crystal  symmetry  theory  remark  result  experiment
ordered lithium ferrite (LiFe5O8)  -  r2SCAN+U  -  density 4.74 g/cm³; energy above competing phases -16 meV/atom  density 4.75 g/cm³ (ordered structure, x-ray)
orthorhombic TlTaF8(010)  Cmmm, #65  HSE06, as a correction to r2SCAN+rVV10  about 0.5 eV less on a face of like energy  ionisation energy by HSE06 12.10 eV; electron affinity by HSE06 6.23 eV  -
orthorhombic CaBe3O4  Pmn2_1, #31  HSE06  -  calculated band gap 6.4 eV  -
Sc4MgCu4Zn  P4/m  r²SCAN  -  mean energy of a set of vacancies 1.38 eV  -
triclinic LiCu15InB15S32(1-10)  P1, #1  r²SCAN  may be polar  surface energy 0.3 J/m2  -
monoclinic TbP5O14  P2_1/c, #14  r²SCAN  -  shear modulus 41 GPa; Young's modulus 101 GPa  -
hexagonal RbSc15O4  P-6m2, #187  r²SCAN  the magnetic order is undecided  largest atomic moment 0.48 μB; magnetisation 0.23 T; size of the spin polarisation at Fermi level 12 %; lead of parallel spins over the best other order 0.0 meV per magnetic atom  -
tetragonal CsIn2AsSe2  P-4m2, #115  r2SCAN+rVV10  -  formation energy -0.9 eV/atom  -
β′-CuZn  -  r²SCAN  -  bulk modulus 136 GPa  bulk modulus 116.2 GPa (298 K, adiabatic)
orthorhombic inverse perovskite Ca3GeO  Pnma, #62  HSE06  -  calculated band gap 0.7 eV  Ca3GeO (Imma): band gap 0.8 eV (powder, diffuse reflectance)
CsKBiS2  Pc  r2SCAN+rVV10  -  volume 36 Å³/atom  -
hexagonal Ba5(BO3)3Br  P6_3, #173  an estimate of Ce³⁺'s light (r2SCAN+U ΔSCF and a learned potential's force constants)  -  estimated Stokes shift of Ce³⁺ 0.88 eV; estimated width of each of Ce³⁺'s two emission bands at 300 K 372 meV  -